DFT results

r²SCAN predicts that the (110) surface of Sc4AlN5 [I4/mmm] (4.4 Å film) has an electron affinity (EA) of 2.4 eV.
HSE06 predicts that In3P2As [No. 119] has a calculated direct gap Eg,dir of 0.831 eV.
WC gives a neutral Mg_Sn center in Mg3Sn [No. 221] (32-atom simulation cell, Sn-rich chemical potentials) (remark: doubtful) a ΔEf of 1.0 eV.
PBE predicts that a film, in (001) orientation, of Fe (≈7-Å-thick layer) has a length of lattice vector a of 2.840 Å and an average nearest-neighbor distance of 2.442 Å.
PBE+D4 gives zincblende AlSb a V/N of 29 Å³ per atom. When AlSb (F-43m) is measured, the volume is 28.86 Å³/atom (diffraction).
PBE predicts that the (100) surface of PdAu [No. 129] (slab thickness = 7.2 Å) has an average nearest-neighbor distance of 2.745 Å, a film thickness measured between the outermost atomic centers of 5.770 Å and a min. internuclear distance of 2.685 Å.
PBEsol predicts that a La_Hf center in ordered Hf0.5Zr0.5SeTe [No. 156] (1-in-4 replacement) (remark: doubtful: the average over energy may be far from the value at the Fermi level itself, and can even change the other way) has a D(E) averaged from about 0.4 eV below to about 0.4 eV above EF of 0.254 states/eV per atom.
HSE06 gives a two-dimensional crystal of Bi2ScSbSe2Te4 [No. 6] (2-layer-thick film) (remark: doubtful) an electron affinity (EA) of 4.4 eV.
PBEsol gives a (11-20) film of MgZnSe2 (about 8 Å thick, with Te for the outermost Se) an average nearest-neighbor distance of 2.462 Å, a vertical height h between the lowest and highest atoms of 7.281 Å and a separation between a replacement atom and the closest atom in the rest of the thin film of 2.552 Å.
PW91 predicts that the (001) surface of WGe2 [No. 139] (slab thickness = 12.3 Å) has a calculated energy band gap of 0.0 eV.
revTPSS gives a neutral Cu_i center in ordered Sn0.5Si0.5O2 [No. 20] (pure-element reservoirs, 24-atom supercell) (remark: doubtful: it includes the strain energy of another functional's geometry) a ΔEf of 2.1 eV.
r²SCAN predicts that a neutral In interstitial in In4GaP5 [Cm] (30-atom cell, from the pure elements) has a ΔEf of 3.1 eV.
PET-OMat-S (machine-learned potential) gives ordered Hf0.4Zr0.2Ti0.4N [No. 166] a bulk modulus K of 249 GPa.
r²SCAN predicts that a Nb_Mo center (next to 6 Si and 6 Ti) in ordered Zr0.25Ti0.75MoSi2 [No. 5] (1-in-8 replacement) has a D(E) averaged from about 0.4 eV below to about 0.4 eV above EF of 0.522 states/eV per atom.
PBEsol gives a neutral V_P center (site 4 of 6) in Al7P6As [No. 8] (pure-element reservoirs, 42-atom supercell) (remark: doubtful) a ΔEf of 4.1 eV.
PBE gives ordered MgSn0.5Si0.5N2 [No. 82] a length of lattice vector a of 4.738 Å and a unit-cell edge length c of 8.889 Å.
PBEsol gives the (11-20) surface of Be [No. 194] (slab thickness = 6.8 Å) a D(E) averaged from about 0.2 eV below to about 0.2 eV above EF of 0.117 states/eV per atom.
r²SCAN predicts that a Pb_Sn center in A15 V3Sn (doped with 12.5% lead) has a length of lattice vector a of 4.947 Å, a mean distance between the dopant and its 12 nearest neighbours of 2.798 Å and a lattice volume change on a per-atom basis of 0.462 %.
PBEsol gives Ca2ZrRuO6 [No. 87] a crystal density of 5.056 g cm⁻³, an average nearest-neighbor distance of 2.069 Å, a length of lattice vector a of 5.500 Å, a unit-cell edge length c of 8.001 Å and an average distance between Ca and its 12 nearest neighbours of 2.795 Å.
PBEsol gives a Si_As center in Ca4BiAs [No. 107] (1-in-5 replacement) a substitutional energy of 1.7 eV.
PBE predicts that the (100) surface of ZrO2 [P42/nmc] (7.2 Å film) (remark: doubtful: the cells may differ in a second way, such as a distortion that only some of them made, so their differences needn't come from the stated change) has an ionization energy of 6.1 eV.
PBE gives the (11-20) surface of CdSiAs2 [No. 160] (slab thickness = 6.2 Å) a vacuum work function of 5.0 eV.
HSE06@PBE predicts that the (001) surface of Ir2SbAsS2 [No. 4] (slab thickness = 17.7 Å) has a calculated direct gap Eg,dir of 1.129 eV.
r²SCAN gives the (11-20) surface of delafossite AgAlO2 [No. 166] (slab thickness = 8.7 Å) (remark: doubtful: it includes the strain energy of another functional's geometry) a surface energy σ of 1.4 J/m2.